Computed values

[TPSSh] ordered Mg₀.₅Zn₀.₅O (I4₁/amd): calculated smallest direct gap = 4.118 eV; vs experiment: Mg0.5Zn0.5O (alloy, P63mc): band gap 4.5 eV (film)
[HSE] ordered NaKS₀.₅Se₀.₅ (P4mm): volume = 29.8 Å³ per atom